First-principles data

Compound & Space group & System & Method & Remark & Result & expt. \\
\hline
bromargyrite (AgBr) & - & at 6 GPa & PET-OMAD-S (machine-learned potential) & - & Voigt–Reuss–Hill shear modulus 9.04 GPa; Hill Young's modulus E$_H$ 26.11 GPa; C11 128.0 GPa; C12 54.34 GPa; C44 1.50 GPa; polycrystalline Poisson's ratio ν (Hill average) 0.445 & AgBr (Fm-3m) at ambient pressure: shear modulus 8.8 GPa, Young's modulus 24.7 GPa, C12 33 GPa (single crystal, 293 K, ultrasonic), C44 7.2 GPa (300 K); AgBr (NaCl type, Fm-3m) at ambient pressure: Poisson's ratio 0.397 (polycrystal, Voigt average from single-crystal elastic constants); AgBr (rock salt, Fm-3m) at ambient pressure: C11 56.2 GPa (single crystal) \\
delafossite CuGaO2 & R-3m & at 10 GPa & DFT-PBEsol & - & cell volume per atom 10 Å^3/atom & CuGaO2 (R-3m) at ambient pressure: volume 11.32 Å³/atom (diffraction) \\
NaSbF$_6$ & Fm$\bar{3}$m, no. 225 & - & PBE0@PBE & - & calculated E$_g$ 8.5 eV & - \\
kotulskite (PdTe) & - & +1.5% biaxial strain in the (0001) plane & PET-MAD-S 1.6 (machine-learned potential) & - & cell volume per atom 22 Å^3/atom & unstrained PdTe (P63/mmc): volume 21.17 Å³/atom (diffraction) \\
ilmenite-type NbNaO$_3$ & R$\bar{3}$, no. 148 & - & DFT-PBEsol & - & Voigt–Reuss–Hill shear modulus 40.51 GPa; Hill Young's modulus E$_H$ 104.6 GPa; C11 205.5 GPa; C12 101.5 GPa; C13 31.41 GPa; C33 95.80 GPa & - \\
Sc$_3$PtAu$_2$ intermetallic & P$\bar{3}$m1, no. 164 & - & PET-OMAD-S (machine-learned potential) & - & incompressibility 120 GPa & - \\
rock-salt LaSb & - & - & DFT-r2SCAN & - & calculated E$_g$ 0.0 eV & band gap 0 eV (NaCl type, a metal, no gap) \\
Lu & P6$_3$/mmc, no. 194 & at 8 GPa & DFT-PBEsol & doubtful & average electron speed at the Fermi level 3.252 10⁵ m/s & - \\